Computed values

r2SCAN gives PbTa₂O₆ (lead metatantalate) (C2/c) a lattice thermal conductivity along the a axis at 300 K from the Boltzmann transport equation with r2SCAN of 3.19 W m⁻¹ K⁻¹, a κph(300 K) parallel to b from the Peierls–Boltzmann equation at the r²SCAN level of 3.86 W m⁻¹ K⁻¹, a κL along c at 300 K (r2SCAN-BTE) of 4.84 W m⁻¹ K⁻¹, a Λ at κ_cum/κL = 0.5 (r2SCAN phonon BTE, 300 K) of 25.9 nm, a mean κ_lat at 300 K with no phonon–isotope scattering (r2SCAN phonon BTE) of 3.98 W m⁻¹ K⁻¹ and a τ_4ph⁻¹/τ_tot⁻¹ for heat-carrying modes (r2SCAN-BTE, T = 300 K) of 8.7 %.
Experimentally, WSe2 (P63/mmc) has a thermal conductivity of 40 W/(m K) (in the basal plane, 295 K, time-domain thermoreflectance) and a thermal conductivity of 2 W/(m K) (along c, bulk). r2SCAN+rVV10 predicts that WSe₂ (tungsten diselenide) (P6₃/mmc) has a lattice thermal conductivity along the a axis at 300 K from the Boltzmann transport equation with r2SCAN of 57.58 W m⁻¹ K⁻¹, a κph(300 K) parallel to b from the Peierls–Boltzmann equation at the r²SCAN level of 57.58 W m⁻¹ K⁻¹, a κL along c at 300 K (r2SCAN-BTE) of 2.67 W m⁻¹ K⁻¹, a Λ at κ_cum/κL = 0.5 (r2SCAN phonon BTE, 300 K) of 149.5 nm, a mean κ_lat at 300 K with no phonon–isotope scattering (r2SCAN phonon BTE) of 42.28 W m⁻¹ K⁻¹ and a τ_4ph⁻¹/τ_tot⁻¹ for heat-carrying modes (r2SCAN-BTE, T = 300 K) of 2.2 %.
r2SCAN+rVV10 gives Ga₂TlKTe₃ (C2/m) a lattice thermal conductivity along the a axis at 300 K from the Boltzmann transport equation with r2SCAN of 0.69 W m⁻¹ K⁻¹, a κph(300 K) parallel to b from the Peierls–Boltzmann equation at the r²SCAN level of 0.50 W m⁻¹ K⁻¹, a κL along c at 300 K (r2SCAN-BTE) of 0.45 W m⁻¹ K⁻¹, a Λ at κ_cum/κL = 0.5 (r2SCAN phonon BTE, 300 K) of 8.5 nm, a mean κ_lat at 300 K with no phonon–isotope scattering (r2SCAN phonon BTE) of 0.53 W m⁻¹ K⁻¹ and a τ_4ph⁻¹/τ_tot⁻¹ for heat-carrying modes (r2SCAN-BTE, T = 300 K) of 21.8 %.
r2SCAN gives AgYO₂ (P2₁/c) a lattice thermal conductivity along the a axis at 300 K from the Boltzmann transport equation with r2SCAN of 3.13 W m⁻¹ K⁻¹, a κph(300 K) parallel to b from the Peierls–Boltzmann equation at the r²SCAN level of 4.28 W m⁻¹ K⁻¹, a κL along c at 300 K (r2SCAN-BTE) of 2.92 W m⁻¹ K⁻¹, a Λ at κ_cum/κL = 0.5 (r2SCAN phonon BTE, 300 K) of 25.6 nm, a mean κ_lat at 300 K with no phonon–isotope scattering (r2SCAN phonon BTE) of 3.75 W m⁻¹ K⁻¹ and a τ_4ph⁻¹/τ_tot⁻¹ for heat-carrying modes (r2SCAN-BTE, T = 300 K) of 11.5 %.
r2SCAN+rVV10 gives Al₄AgNaK₂S₈ (P2₁/c) a lattice thermal conductivity along the a axis at 300 K from the Boltzmann transport equation with r2SCAN of 0.86 W m⁻¹ K⁻¹, a κph(300 K) parallel to b from the Peierls–Boltzmann equation at the r²SCAN level of 0.66 W m⁻¹ K⁻¹, a κL along c at 300 K (r2SCAN-BTE) of 0.79 W m⁻¹ K⁻¹, a Λ at κ_cum/κL = 0.5 (r2SCAN phonon BTE, 300 K) of 3.3 nm, a mean κ_lat at 300 K with no phonon–isotope scattering (r2SCAN phonon BTE) of 0.77 W m⁻¹ K⁻¹ and a τ_4ph⁻¹/τ_tot⁻¹ for heat-carrying modes (r2SCAN-BTE, T = 300 K) of 18.3 %.
r2SCAN predicts that Sn₇GeO₁₆ (Immm) has a lattice thermal conductivity along the a axis at 300 K from the Boltzmann transport equation with r2SCAN of 25.29 W m⁻¹ K⁻¹, a κph(300 K) parallel to b from the Peierls–Boltzmann equation at the r²SCAN level of 24.39 W m⁻¹ K⁻¹, a κL along c at 300 K (r2SCAN-BTE) of 28.99 W m⁻¹ K⁻¹, a Λ at κ_cum/κL = 0.5 (r2SCAN phonon BTE, 300 K) of 73.3 nm, a mean κ_lat at 300 K with no phonon–isotope scattering (r2SCAN phonon BTE) of 27.26 W m⁻¹ K⁻¹ and a τ_4ph⁻¹/τ_tot⁻¹ for heat-carrying modes (r2SCAN-BTE, T = 300 K) of 3.8 %.
r2SCAN gives Al₂SeO₆ (P321) a lattice thermal conductivity along the a axis at 300 K from the Boltzmann transport equation with r2SCAN of 17.72 W m⁻¹ K⁻¹, a κph(300 K) parallel to b from the Peierls–Boltzmann equation at the r²SCAN level of 17.72 W m⁻¹ K⁻¹, a κL along c at 300 K (r2SCAN-BTE) of 19.28 W m⁻¹ K⁻¹, a Λ at κ_cum/κL = 0.5 (r2SCAN phonon BTE, 300 K) of 67.4 nm, a mean κ_lat at 300 K with no phonon–isotope scattering (r2SCAN phonon BTE) of 18.63 W m⁻¹ K⁻¹ and a τ_4ph⁻¹/τ_tot⁻¹ for heat-carrying modes (r2SCAN-BTE, T = 300 K) of 1.4 %.
r2SCAN gives WMgCaBaN₄ (I4̄) a lattice thermal conductivity along the a axis at 300 K from the Boltzmann transport equation with r2SCAN of 5.22 W m⁻¹ K⁻¹, a κph(300 K) parallel to b from the Peierls–Boltzmann equation at the r²SCAN level of 5.22 W m⁻¹ K⁻¹, a κL along c at 300 K (r2SCAN-BTE) of 3.21 W m⁻¹ K⁻¹, a Λ at κ_cum/κL = 0.5 (r2SCAN phonon BTE, 300 K) of 44.0 nm, a mean κ_lat at 300 K with no phonon–isotope scattering (r2SCAN phonon BTE) of 4.57 W m⁻¹ K⁻¹ and a τ_4ph⁻¹/τ_tot⁻¹ for heat-carrying modes (r2SCAN-BTE, T = 300 K) of 5.3 %.
In experiments on SrLaAlO4 (I4/mmm), the thermal conductivity is 6.1 W/(m K) (single crystal, Yb-doped laser crystal). r2SCAN predicts that SrLaAlO₄ (strontium lanthanum aluminate) (I4mm) has a lattice thermal conductivity along the a axis at 300 K from the Boltzmann transport equation with r2SCAN of 10.06 W m⁻¹ K⁻¹, a κph(300 K) parallel to b from the Peierls–Boltzmann equation at the r²SCAN level of 10.06 W m⁻¹ K⁻¹, a κL along c at 300 K (r2SCAN-BTE) of 8.19 W m⁻¹ K⁻¹, a Λ at κ_cum/κL = 0.5 (r2SCAN phonon BTE, 300 K) of 53.9 nm, a mean κ_lat at 300 K with no phonon–isotope scattering (r2SCAN phonon BTE) of 9.45 W m⁻¹ K⁻¹ and a τ_4ph⁻¹/τ_tot⁻¹ for heat-carrying modes (r2SCAN-BTE, T = 300 K) of 5.8 %.
Experiment gives GaP0.5As0.5 (alloy, F-43m) a thermal conductivity of 0.14 W/(cm K) (polycrystal, 273 K, Te-, Se- or Si-doped, n = 2-4e18 cm-3). r2SCAN predicts that CuPt-ordered Ga₂AsP has a lattice thermal conductivity along the a axis at 300 K from the Boltzmann transport equation with r2SCAN of 43.44 W m⁻¹ K⁻¹, a κph(300 K) parallel to b from the Peierls–Boltzmann equation at the r²SCAN level of 43.44 W m⁻¹ K⁻¹, a κL along c at 300 K (r2SCAN-BTE) of 39.32 W m⁻¹ K⁻¹, a Λ at κ_cum/κL = 0.5 (r2SCAN phonon BTE, 300 K) of 343.2 nm, a mean κ_lat at 300 K with no phonon–isotope scattering (r2SCAN phonon BTE) of 43.27 W m⁻¹ K⁻¹ and a τ_4ph⁻¹/τ_tot⁻¹ for heat-carrying modes (r2SCAN-BTE, T = 300 K) of 8.0 %.
r2SCAN predicts that RhBO3 (P63/m) has a lattice thermal conductivity along the a axis at 300 K from the Boltzmann transport equation with r2SCAN of 47.66 W m⁻¹ K⁻¹, a κph(300 K) parallel to b from the Peierls–Boltzmann equation at the r²SCAN level of 47.66 W m⁻¹ K⁻¹, a κL along c at 300 K (r2SCAN-BTE) of 85.95 W m⁻¹ K⁻¹, a Λ at κ_cum/κL = 0.5 (r2SCAN phonon BTE, 300 K) of 121.5 nm, a mean κ_lat at 300 K with no phonon–isotope scattering (r2SCAN phonon BTE) of 60.84 W m⁻¹ K⁻¹ and a τ_4ph⁻¹/τ_tot⁻¹ for heat-carrying modes (r2SCAN-BTE, T = 300 K) of 10.0 %.
In experiments on SiC (F-43m), the thermal conductivity is 490 W/(m K) (β) and the thermal conductivity is 490 W/(m K) (β (3C), single crystal, 300 K). r2SCAN gives 3C-silicon carbide (F4̄3m) a lattice thermal conductivity along the a axis at 300 K from the Boltzmann transport equation with r2SCAN of 491.53 W m⁻¹ K⁻¹, a κph(300 K) parallel to b from the Peierls–Boltzmann equation at the r²SCAN level of 491.53 W m⁻¹ K⁻¹, a κL along c at 300 K (r2SCAN-BTE) of 491.53 W m⁻¹ K⁻¹, a Λ at κ_cum/κL = 0.5 (r2SCAN phonon BTE, 300 K) of 514.3 nm, a mean κ_lat at 300 K with no phonon–isotope scattering (r2SCAN phonon BTE) of 571.80 W m⁻¹ K⁻¹ and a τ_4ph⁻¹/τ_tot⁻¹ for heat-carrying modes (r2SCAN-BTE, T = 300 K) of 1.3 %.
r2SCAN+rVV10 predicts that Si₂TeS₃ (P2₁/c) has a lattice thermal conductivity along the a axis at 300 K from the Boltzmann transport equation with r2SCAN of 0.54 W m⁻¹ K⁻¹, a κph(300 K) parallel to b from the Peierls–Boltzmann equation at the r²SCAN level of 1.99 W m⁻¹ K⁻¹, a κL along c at 300 K (r2SCAN-BTE) of 4.44 W m⁻¹ K⁻¹, a Λ at κ_cum/κL = 0.5 (r2SCAN phonon BTE, 300 K) of 14.9 nm, a mean κ_lat at 300 K with no phonon–isotope scattering (r2SCAN phonon BTE) of 2.31 W m⁻¹ K⁻¹ and a τ_4ph⁻¹/τ_tot⁻¹ for heat-carrying modes (r2SCAN-BTE, T = 300 K) of 13.5 %.
r2SCAN predicts that SnBe₂SiP₄ (I4̄) has a lattice thermal conductivity along the a axis at 300 K from the Boltzmann transport equation with r2SCAN of 46.13 W m⁻¹ K⁻¹, a κph(300 K) parallel to b from the Peierls–Boltzmann equation at the r²SCAN level of 46.13 W m⁻¹ K⁻¹, a κL along c at 300 K (r2SCAN-BTE) of 36.77 W m⁻¹ K⁻¹, a Λ at κ_cum/κL = 0.5 (r2SCAN phonon BTE, 300 K) of 513.4 nm, a mean κ_lat at 300 K with no phonon–isotope scattering (r2SCAN phonon BTE) of 47.37 W m⁻¹ K⁻¹ and a τ_4ph⁻¹/τ_tot⁻¹ for heat-carrying modes (r2SCAN-BTE, T = 300 K) of 4.9 %.
r2SCAN predicts that Pt₃MnO₈ (P2/m) (remark: without scattering by spins) has a lattice thermal conductivity along the a axis at 300 K from the Boltzmann transport equation with r2SCAN of 38.78 W m⁻¹ K⁻¹, a κph(300 K) parallel to b from the Peierls–Boltzmann equation at the r²SCAN level of 58.01 W m⁻¹ K⁻¹, a κL along c at 300 K (r2SCAN-BTE) of 40.33 W m⁻¹ K⁻¹, a mean κ_lat at 300 K with no phonon–isotope scattering (r2SCAN phonon BTE) of 46.27 W m⁻¹ K⁻¹ and a lattice thermal conductivity along the most conductive direction at 300 K (BTE, r2SCAN) of 58.01 W m⁻¹ K⁻¹.
r2SCAN predicts that TaMnCu₆S₈ (P4̄m2) (remark: without scattering by spins) has a lattice thermal conductivity along the a axis at 300 K from the Boltzmann transport equation with r2SCAN of 5.21 W m⁻¹ K⁻¹, a κph(300 K) parallel to b from the Peierls–Boltzmann equation at the r²SCAN level of 5.21 W m⁻¹ K⁻¹, a κL along c at 300 K (r2SCAN-BTE) of 5.48 W m⁻¹ K⁻¹, a mean κ_lat at 300 K with no phonon–isotope scattering (r2SCAN phonon BTE) of 5.34 W m⁻¹ K⁻¹ and a lattice thermal conductivity along the most conductive direction at 300 K (BTE, r2SCAN) of 5.48 W m⁻¹ K⁻¹.
r2SCAN+rVV10 predicts that Pt(SO₄)₂ (platinum(IV) sulfate) (C2/m) has a lattice thermal conductivity along the a axis at 300 K from the Boltzmann transport equation with r2SCAN of 1.80 W m⁻¹ K⁻¹, a κph(300 K) parallel to b from the Peierls–Boltzmann equation at the r²SCAN level of 0.64 W m⁻¹ K⁻¹, a κL along c at 300 K (r2SCAN-BTE) of 13.27 W m⁻¹ K⁻¹, a Λ at κ_cum/κL = 0.5 (r2SCAN phonon BTE, 300 K) of 18.5 nm, a mean κ_lat at 300 K with no phonon–isotope scattering (r2SCAN phonon BTE) of 5.09 W m⁻¹ K⁻¹ and a τ_4ph⁻¹/τ_tot⁻¹ for heat-carrying modes (r2SCAN-BTE, T = 300 K) of 18.1 %.
r2SCAN predicts that Ga₄As₃P (P4̄3m) has a lattice thermal conductivity along the a axis at 300 K from the Boltzmann transport equation with r2SCAN of 38.24 W m⁻¹ K⁻¹, a κph(300 K) parallel to b from the Peierls–Boltzmann equation at the r²SCAN level of 38.24 W m⁻¹ K⁻¹, a κL along c at 300 K (r2SCAN-BTE) of 38.24 W m⁻¹ K⁻¹, a Λ at κ_cum/κL = 0.5 (r2SCAN phonon BTE, 300 K) of 350.3 nm, a mean κ_lat at 300 K with no phonon–isotope scattering (r2SCAN phonon BTE) of 38.98 W m⁻¹ K⁻¹ and a τ_4ph⁻¹/τ_tot⁻¹ for heat-carrying modes (r2SCAN-BTE, T = 300 K) of 8.9 %.
r2SCAN gives PtMgTeO₆ (P3̄1c) a lattice thermal conductivity along the a axis at 300 K from the Boltzmann transport equation with r2SCAN of 22.92 W m⁻¹ K⁻¹, a κph(300 K) parallel to b from the Peierls–Boltzmann equation at the r²SCAN level of 22.92 W m⁻¹ K⁻¹, a κL along c at 300 K (r2SCAN-BTE) of 5.83 W m⁻¹ K⁻¹, a Λ at κ_cum/κL = 0.5 (r2SCAN phonon BTE, 300 K) of 56.6 nm, a mean κ_lat at 300 K with no phonon–isotope scattering (r2SCAN phonon BTE) of 17.66 W m⁻¹ K⁻¹ and a τ_4ph⁻¹/τ_tot⁻¹ for heat-carrying modes (r2SCAN-BTE, T = 300 K) of 4.1 %.
r2SCAN gives monoclinic yttrium oxytungstate a lattice thermal conductivity along the a axis at 300 K from the Boltzmann transport equation with r2SCAN of 4.37 W m⁻¹ K⁻¹, a κph(300 K) parallel to b from the Peierls–Boltzmann equation at the r²SCAN level of 5.70 W m⁻¹ K⁻¹, a κL along c at 300 K (r2SCAN-BTE) of 4.18 W m⁻¹ K⁻¹, a Λ at κ_cum/κL = 0.5 (r2SCAN phonon BTE, 300 K) of 41.3 nm, a mean κ_lat at 300 K with no phonon–isotope scattering (r2SCAN phonon BTE) of 4.74 W m⁻¹ K⁻¹ and a τ_4ph⁻¹/τ_tot⁻¹ for heat-carrying modes (r2SCAN-BTE, T = 300 K) of 3.2 %.
r2SCAN gives LaNbO₆Te (P1̄) a lattice thermal conductivity along the a axis at 300 K from the Boltzmann transport equation with r2SCAN of 3.00 W m⁻¹ K⁻¹, a κph(300 K) parallel to b from the Peierls–Boltzmann equation at the r²SCAN level of 3.76 W m⁻¹ K⁻¹, a κL along c at 300 K (r2SCAN-BTE) of 2.35 W m⁻¹ K⁻¹, a Λ at κ_cum/κL = 0.5 (r2SCAN phonon BTE, 300 K) of 26.6 nm, a mean κ_lat at 300 K with no phonon–isotope scattering (r2SCAN phonon BTE) of 2.98 W m⁻¹ K⁻¹ and a τ_4ph⁻¹/τ_tot⁻¹ for heat-carrying modes (r2SCAN-BTE, T = 300 K) of 6.3 %.
r2SCAN gives ZrSnO4 (Pca21) a lattice thermal conductivity along the a axis at 300 K from the Boltzmann transport equation with r2SCAN of 7.90 W m⁻¹ K⁻¹, a κph(300 K) parallel to b from the Peierls–Boltzmann equation at the r²SCAN level of 10.13 W m⁻¹ K⁻¹, a κL along c at 300 K (r2SCAN-BTE) of 10.30 W m⁻¹ K⁻¹, a Λ at κ_cum/κL = 0.5 (r2SCAN phonon BTE, 300 K) of 46.5 nm, a mean κ_lat at 300 K with no phonon–isotope scattering (r2SCAN phonon BTE) of 9.62 W m⁻¹ K⁻¹ and a τ_4ph⁻¹/τ_tot⁻¹ for heat-carrying modes (r2SCAN-BTE, T = 300 K) of 2.6 %.
r2SCAN predicts that Ag₂SiO₃ (silver metasilicate) (P2₁/c) has a lattice thermal conductivity along the a axis at 300 K from the Boltzmann transport equation with r2SCAN of 1.05 W m⁻¹ K⁻¹, a κph(300 K) parallel to b from the Peierls–Boltzmann equation at the r²SCAN level of 1.47 W m⁻¹ K⁻¹, a κL along c at 300 K (r2SCAN-BTE) of 1.92 W m⁻¹ K⁻¹, a Λ at κ_cum/κL = 0.5 (r2SCAN phonon BTE, 300 K) of 2.1 nm, a mean κ_lat at 300 K with no phonon–isotope scattering (r2SCAN phonon BTE) of 1.36 W m⁻¹ K⁻¹ and a τ_4ph⁻¹/τ_tot⁻¹ for heat-carrying modes (r2SCAN-BTE, T = 300 K) of 12.9 %.
r2SCAN gives Ag6Cd3Sb4Se9S3 (P1) a lattice thermal conductivity along the a axis at 300 K from the Boltzmann transport equation with r2SCAN of 0.45 W m⁻¹ K⁻¹, a κph(300 K) parallel to b from the Peierls–Boltzmann equation at the r²SCAN level of 0.44 W m⁻¹ K⁻¹, a κL along c at 300 K (r2SCAN-BTE) of 0.41 W m⁻¹ K⁻¹, a Λ at κ_cum/κL = 0.5 (r2SCAN phonon BTE, 300 K) of 33.6 nm, a mean κ_lat at 300 K with no phonon–isotope scattering (r2SCAN phonon BTE) of 0.44 W m⁻¹ K⁻¹ and a τ_4ph⁻¹/τ_tot⁻¹ for heat-carrying modes (r2SCAN-BTE, T = 300 K) of 26.6 %.